Within DFT-r2SCAN, ZrPdSi (Pnma) (+4.5% biaxial strain in the (001) plane) is found to have an a of 6.934 angstrom, a unit-cell parameter b of 4.075 angstrom, a unit-cell edge length c of 7.394 angstrom, a theoretical density of 7.177 g/cm³, a ⟨dNN⟩ of 2.606 angstrom and a d_min(Zr–first shell) of 2.805 angstrom. When ZrPdSi (Pnma) is measured, a = 6.59, b = 3.89, c = 7.57 Å (quoted from experiment, on the paper's own axes). ZrGeSiN4 (Imma) (+0.5% biaxial strain in the (001) plane) was studied in DFT-r2SCAN, where its a equals 5.985 angstrom, its unit-cell parameter b equals 6.001 angstrom, its unit-cell edge length c equals 8.406 angstrom, its theoretical density equals 5.455 g/cm³, its ⟨dNN⟩ equals 1.892 angstrom and its d_min(N–first shell) equals 1.756 angstrom. Within r2SCAN+D3(BJ), InSb4Te7 (P-3m1) (-1.6% biaxial strain in the (0001) plane) is found to have an a of 4.219 angstrom, a unit-cell edge length c of 24.57 angstrom, a theoretical density of 6.555 g/cm³, a ⟨dNN⟩ of 3.018 angstrom, a d_min(Te–first shell) of 2.986 angstrom and a longest Te bond length in the first coordination shell of 3.163 angstrom. Within DFT-PBEsol, Sc6Al2O (Fm-3m) is found to have an a of 8.753 angstrom, a theoretical density of 3.364 g/cm³ and a ⟨dNN⟩ of 2.375 angstrom.